Calculations on GaZnAsS (No. 160) with MACE-MPA-0 (machine-learned potential) yield a volume of 22.1 Å³/atom.
With AM05, we obtain for TiTaWRu (P4mm) a density of states within about 0.2 eV of the Fermi level of 0.602 states/eV per atom and a mean Fermi velocity of 4.564 10⁵ m/s.
Calculations on GaInSe$_2$ (No. 11) with GGA-PBEsol (remark: doubtful: it relaxed to a cell whose proportions differ from the given one's by over 8%) yield a mean electronic relative permittivity of 10.42 and a long-wavelength refractive index (mean over directions) of 3.228.
With PET-OMAD-S (machine-learned potential), we obtain for Ti3Sn (Pm-3n) a bulk modulus of 110 GPa.
With PET-OMat-S (machine-learned potential), we obtain for AlTlZnSe$_2$STe (No. 1) a transverse speed of sound in a polycrystal of 1.882 km/s and an elastic Debye temperature of 205.3 K.
With r²SCAN, we obtain for Ag$_2$TiHf (No. 99) a phonon-limited resistivity at 300 K of 18.6 μΩ cm.
Calculations on La$_4$GePTe$_2$ (No. 10) with r²SCAN yield a mean distance from La to its 6 nearest neighbours of 3.177 Å.
Calculations on Ge$_2$SSe$_3$ (No. 8) (biaxially strained by -3.6% in the (001) plane) with SevenNet-l3i5+D3(BJ) (machine-learned potential) (remark: without LO-TO splitting) yield a top optical phonon of 402 cm-1.
With r²SCAN, we obtain for HfZr2SiC4 (P3m1) (-0.75% biaxial strain in the (11-20) plane) (remark: doubtful) a mean electronic relative permittivity of 12.48 and a long-wavelength refractive index (mean over directions) of 3.533.
With r²SCAN, we obtain for In$_2$Zn$_2$MgO$_6$ (No. 160) (biaxially strained by -2% in the (11$\bar{2}$0) plane) an energy relative to the unstrained cell of 5.629 meV/atom and a mean in-plane stress, positive in tension of -3.476 GPa.
With r²SCAN, we obtain for AlZnLa (No. 12) (keeping the LaNiAl lattice) (remark: doubtful: a control may not isolate what it is meant to, or may not be quite as described) a density of states within about 0.2 eV of the Fermi level of 0.368 states/eV per atom, a Drude plasma energy (mean over directions) of 3.259 eV and a resistivity times mean free path, ρλ (mean over directions) of 25.73 10⁻¹⁶ Ω m².
Calculations on NiMg$_5$ (No. 123) with r²SCAN yield a resistivity from phonons at 300 K (in the basal plane) of 5.581 μΩ cm, a resistivity from phonons at 300 K (along c) of 6.480 μΩ cm, an electron-phonon coupling constant λ of 0.214 and an electrons' mean free path at 300 K of 20.80 nm.
Calculations on ZnPb$_2$O$_2$I$_2$ (No. 12) with rVV10 (remark: doubtful) yield a hole mass (harmonic mean over directions) of 1.165 m_e.
Calculations on PdMn (No. 123) with HSE yield a volume of 15.6 Å³/atom. Experiment gives it a volume of 14.84 Å³/atom (diffraction).
Calculations on HgZn$_3$La$_2$Mg$_4$ (No. 38) with GGA-PBEsol yield a density of 5.590 g/cm³, a mean distance to the nearest neighbour of 2.781 Å, a lattice constant a of 6.146 Å, a lattice constant b of 6.154 Å, a lattice constant c of 12.12 Å and a mean distance from Zn to its 5 nearest neighbours of 2.734 Å.
Calculations on Sn$_2$Al$_3$CoSc$_3$ (No. 189) with r²SCAN yield a volume of 19.0 Å³/atom.
Calculations on VZr$_2$C (No. 187) (keeping the Zr$_2$TiC lattice) with GGA-PBEsol yield a density of states within about 0.2 eV of the Fermi level of 1.216 states/eV per atom.
With r²SCAN+rVV10+SOC, we obtain for SbS$_2$ (No. 12) a volume of 23.3 Å³/atom.
With BEEF-vdW, we obtain for Ba2Au4ZnGaIn2 (C222) a density of states within about 0.2 eV of the Fermi level of 0.584 states/eV per atom.
Calculations on VRbBr$_6$ (No. 12) with vdW-DF-cx (remark: doubtful: it includes the strain energy of another functional's geometry) yield an energy of formation of -1.17 eV/atom.
Calculations on SnAg$_4$Sb (No. 123) with HSE (remark: without LO-TO splitting) yield a top optical phonon of 145 cm-1.
With r²SCAN, we obtain for Pb$_5$MgSSe$_5$ (No. 10) (biaxially strained by +3% in the (001) plane) (remark: without LO-TO splitting) a top optical phonon of 203 cm-1.
Calculations on InBr$_2$I (No. 194) with MACE-MPA-0 (machine-learned potential) (remark: doubtful: it relaxed to a cell whose proportions differ from the given one's by over 8%) yield an elastic constant C11 of 15.81 GPa, an elastic constant C12 of 10.67 GPa, an elastic constant C13 of 12.31 GPa, an elastic constant C33 of 21.17 GPa and an elastic constant C44 of -1.07 GPa.
Calculations on Ta2NbNi (P4/mmm) with GGA-PBEsol yield an elastic constant C13 of 148.3 GPa, an elastic constant C33 of 302.9 GPa, an elastic constant C44 of 56.75 GPa, a Poisson's ratio (Hill average) of 0.380, a longitudinal speed of sound in a polycrystal of 4.548 km/s and a transverse speed of sound in a polycrystal of 2.005 km/s.